triclinic NiSe2V2O10 (P-1), neutral vanadium-site vacancy, 30-atom supercell by PBEsol => computed largest gap near EF 0.250 eV, computed highest occupied to lowest unoccupied eigenvalue gap 0.250 eV
ZrSn4S7Se3 (P3m1), I substituting for Se (site 1 of 3), 1 in 9 by DD-r2SCANH (remark: doubtful) => computed largest gap near EF 0.928 eV, total magnetic moment per cell 0.500 Bohr magnetons, maximum spin magnetic moment on a single atom 0.051 Bohr magnetons
delafossite CuInO2 (R-3m) by HSE06 => computed largest gap near EF 1.711 eV, computed highest occupied to lowest unoccupied eigenvalue gap 1.711 eV
tetragonal Al3P2Sb (I-4m2), silicon on the aluminum site (next to 2 P and 2 Sb), 1 in every 15 substituted by r2SCAN-L => computed largest gap near EF 1.156 eV, computed highest occupied to lowest unoccupied eigenvalue gap 0.000 eV
monoclinic Ba2Cd2Sb3 (C2/m), zinc on the cadmium site (site 1 of 2), 1 in every 8 substituted by HSE06 => computed largest gap near EF 0.459 eV, computed highest occupied to lowest unoccupied eigenvalue gap 0.459 eV
tetragonal Zn3S2Se (P-4m2) by HSE06 => computed largest gap near EF 2.782 eV, computed highest occupied to lowest unoccupied eigenvalue gap 2.782 eV
3R-ScCuO2 by MN15 => computed largest gap near EF 5.963 eV, computed highest occupied to lowest unoccupied eigenvalue gap 5.963 eV; vs measured: optical gap 3.88 eV (3-layer polytype, powder, UV-vis absorption spectra)
rhombohedral Li2PbF6 (R3) by HSE06 (remark: doubtful) => computed largest gap near EF 5.505 eV